Computed values

PBE+D3(BJ) predicts that CdCl<sub>2</sub> (cadmium chloride) (R-3m) (ε<sub>biax</sub> = +3% in the (0001) plane) has a V/N of 25.9 Å3/atom. Measurements on unstrained CdCl2 (R-3m) find a volume of 24.94 Å³/atom (diffraction).
PW91 predicts that GaAl2AsSb2 (Pm) has a V/N of 28.2 Å3/atom.
r²SCAN gives NiPt<sub>2</sub>Ti<sub>3</sub>Ge<sub>3</sub> (I-4m2) (ε<sub>biax</sub> = +1.2% in the (001) plane) a lattice parameter a of 4.166 Å, a unit-cell parameter c of 17.48 Å, a density of 8.868 g/cm^3, a mean nearest-neighbour (NN) spacing of 2.522 Å, a shortest Ni nearest-neighbour distance of 2.483 Å and a distance from nickel to the furthest atom in its first coordination sphere of 2.493 Å.
GGA-PBE predicts that PbSi<sub>2</sub>N<sub>4</sub> (Cc) (remark: without LO-TO splitting) has a top zone-centre optical mode of 975 cm^-1.
r²SCAN gives a freestanding sheet of VSSe (using the MoSSe cell parameters) an electron affinity χ of 5.46 eV.
RPBE gives Fe2CaBaO6 (No. 123) (ferromagnetic) (remark: doubtful) a N(E) within ~0.2 eV of E<sub>F</sub> of 0.206 states/eV per atom and a DOS spin polarization near E<sub>F</sub> of -24.65 %.
PET-MAD-S 1.6 (machine-learned potential) predicts that rock-salt molybdenum monocarbide (remark: without LO-TO splitting) has a top zone-centre optical mode of 342 cm^-1.
GGA-PBEsol gives orthorhombic perovskite rubidium niobate (uniaxial strain ε = +1.2% along [001]) a lattice parameter a of 3.971 Å, a lattice parameter b of 5.801 Å, a unit-cell parameter c of 5.890 Å, a density of 5.541 g/cm^3, a distance from oxygen to the furthest atom in its first coordination sphere of 2.001 Å and an average Poisson strain of -0.105 %. Experiment gives RbNbO3 (orthorhombic perovskite, Amm2) a = 3.994, b = 5.822, c = 5.865 Å (single crystal, 293 K, single-crystal XRD, on the paper's own axes).